tetragonal Cs2PdSi5Se4S8 in I4/mcm was studied in r²SCAN, where its rigidity modulus equals 4 GPa and its Young modulus equals 11 GPa.

Within r²SCAN, monoclinic ordered ThGe0.125Si0.875 in Cm is found to have a rigidity modulus of 34 GPa and a Young modulus of 91 GPa.

Within PBEsol, tetragonal MgHfPd in P4/nmm is found to have a rigidity modulus of 48 GPa and a Young modulus of 122 GPa.

Within r²SCAN, orthorhombic NaSr4SnSe2S2 in Pmmn is found to have a rigidity modulus of 23 GPa and a Young modulus of 58 GPa.

cubic Laves phase NbCr2 was studied in r²SCAN, where its rigidity modulus equals 64 GPa and its Young modulus equals 177 GPa. As measured, NbCr2 (Fd-3m) has a shear modulus of 79.6 GPa (experiment quoted from Chu et al. 1995) and a Young's modulus of 214.1 GPa (experiment quoted from Chu et al. 1995).

rhombohedral CaBiAlTiO6 in R3 was studied in r²SCAN, where its rigidity modulus equals 88 GPa and its Young modulus equals 218 GPa.

Within r²SCAN, Mg3Zr4N7 in I4/mmm is found to have a rigidity modulus of 161 GPa and a Young modulus of 389 GPa.

tetragonal SrZr2RuSb in P4/nmm was studied in r²SCAN, where its rigidity modulus equals 32 GPa and its Young modulus equals 84 GPa.